{"formula": "orthorhombic niobium molybdenum sulfide (NbMoS4)", "sg": "Pmmn", "case": "nanosheet, 1 layer", "xc": "HSE06+D3(BJ)", "remark": "doubtful: it includes the strain energy of another functional's geometry", "ΔEf [eV/atom]": -0.99}
{"formula": "Ta2RuSi2", "sg": "C2/m", "xc": "r2SCAN", "ΔEf [eV/atom]": -0.58}
{"formula": "rhombohedral O3Pt3S", "sg": "R-3c", "xc": "PBEsol", "ΔEf [eV/atom]": -0.40}
{"formula": "β-Cu4Ti", "xc": "vdW-DF3-opt1", "remark": "doubtful: it includes the strain energy of another functional's geometry", "ΔEf [eV/atom]": -0.11, "expt.": "formation enthalpy -0.05731 eV/atom (calorimetry)"}
{"formula": "tetragonal BaCaZn intermetallic", "sg": "P4/mmm", "xc": "PET-OMAD-S (machine-learned potential)", "ΔEf [eV/atom]": -0.10}
{"formula": "tetragonal CaPdCuGa2 intermetallic", "sg": "I-4m2", "xc": "PET-MAD-S 1.6 (machine-learned potential)", "ΔEf [eV/atom]": -0.54}
{"formula": "orthorhombic barium strontium oxide (Ba2SrO3)", "sg": "Fddd", "xc": "MACE-MPA-0 (machine-learned potential)", "ΔEf [eV/atom]": -2.66}
{"formula": "trigonal C4NbSiTi2", "sg": "P3m1", "xc": "PET-OMAD-S (machine-learned potential)", "ΔEf [eV/atom]": -0.06}
{"formula": "tetragonal CHf2N4Ti3", "sg": "I4mm", "xc": "PET-OMat-S (machine-learned potential)", "ΔEf [eV/atom]": -1.62}
{"formula": "tetragonal YPtZnAl2 intermetallic", "sg": "I4mm", "xc": "PET-MAD-S 1.6 (machine-learned potential)", "ΔEf [eV/atom]": -0.85}
{"formula": "monoclinic Al3AsGaPSb2", "sg": "Cm", "xc": "LDA", "ΔEf [eV/atom]": -0.31}
{"formula": "monoclinic palladium vanadium telluride (PdV2Te6)", "sg": "C2/m", "xc": "r²SCAN+rVV10", "remark": "doubtful: it includes the strain energy of another functional's geometry", "ΔEf [eV/atom]": -0.41}
{"formula": "orthorhombic MnPdAu4Ni6 intermetallic", "sg": "Pmm2", "xc": "MACE-MPA-0 (machine-learned potential)", "ΔEf [eV/atom]": 0.10}
{"formula": "tetragonal Cu2MgS4Si", "sg": "I-42m", "xc": "PBEsol", "ΔEf [eV/atom]": -0.75}
{"formula": "fluorite-type PtSn2", "xc": "MACE-MPA-0 (machine-learned potential)", "ΔEf [eV/atom]": -0.47}
{"formula": "cubic yttrium aluminum nitride (Y6Al2N)", "sg": "Fm-3m", "xc": "r2SCAN", "ΔEf [eV/atom]": -0.65}
{"formula": "orthorhombic barium strontium nickel hydride (Ba3SrNi2H8)", "sg": "Amm2", "xc": "r2SCAN", "ΔEf [eV/atom]": -0.43}
{"formula": "monoclinic Mn3Fe9Co2Ni intermetallic", "sg": "Cm", "xc": "HSE06", "remark": "doubtful: it includes the strain energy of another functional's geometry", "ΔEf [eV/atom]": 0.48}
{"formula": "tetragonal indium gallium sulfide (InGaS2)", "sg": "I4/mcm", "xc": "SCAN", "remark": "doubtful: it includes the strain energy of another functional's geometry", "ΔEf [eV/atom]": -0.64}
{"formula": "orthorhombic MnFe2Co2 intermetallic", "sg": "Fmmm", "xc": "MACE-MPA-0 (machine-learned potential)", "ΔEf [eV/atom]": 0.07}
{"formula": "gamma-N4Sn3", "xc": "LDA", "remark": "doubtful: it includes the strain energy of another functional's geometry", "ΔEf [eV/atom]": -0.12}
{"formula": "TaReSi", "sg": "P-62m", "xc": "LDA", "remark": "doubtful: it includes the strain energy of another functional's geometry", "ΔEf [eV/atom]": -0.49}
{"formula": "hexagonal ScZr2Zn6 intermetallic", "sg": "P6/mmm", "xc": "r2SCAN", "ΔEf [eV/atom]": -0.37}
{"formula": "tetragonal Ba2Zn7Al intermetallic", "sg": "P-4m2", "xc": "optB88-vdW", "remark": "doubtful: it includes the strain energy of another functional's geometry", "ΔEf [eV/atom]": -0.27}
{"formula": "K4Li3AgSe4", "sg": "I-42m", "xc": "PBEsol", "ΔEf [eV/atom]": -1.08}
{"formula": "monoclinic Hf2Se4Te6Zr3", "sg": "Cm", "xc": "PET-OMat-S (machine-learned potential)", "remark": "doubtful: it includes the strain energy of another functional's geometry", "ΔEf [eV/atom]": -1.05}
{"formula": "K3MgZn2As3O12", "sg": "C2", "xc": "MACE-MPA-0 (machine-learned potential)", "ΔEf [eV/atom]": -1.82}
{"formula": "orthorhombic Ta6W5Mo intermetallic", "sg": "Immm", "xc": "HSE06", "remark": "doubtful: it includes the strain energy of another functional's geometry", "ΔEf [eV/atom]": -0.11}
{"formula": "tetragonal RhGa4 intermetallic", "sg": "P-421c", "xc": "HSE06", "remark": "doubtful: it includes the strain energy of another functional's geometry", "ΔEf [eV/atom]": -0.39}
{"formula": "tetragonal AuC2Co2La4Pd", "sg": "I4/mmm", "xc": "PET-OMat-S (machine-learned potential)", "ΔEf [eV/atom]": -0.47}
{"formula": "orthorhombic molybdenum carbide (Mo2C)", "sg": "Pnnm", "xc": "r2SCAN", "ΔEf [eV/atom]": -0.17, "expt.": "Mo2C (phase not stated): formation enthalpy -10.9 kcal/mol (298 K)"}
{"formula": "tetragonal iron aluminum germanide (FeAlGe)", "sg": "P4/nmm", "xc": "r²SCAN+rVV10", "ΔEf [eV/atom]": -0.08}